Mo (Im-3m) by revPBE -> mean atomic volume 16.0 Å3/atom [experiment: volume = 15.57 Å³/atom (diffraction)]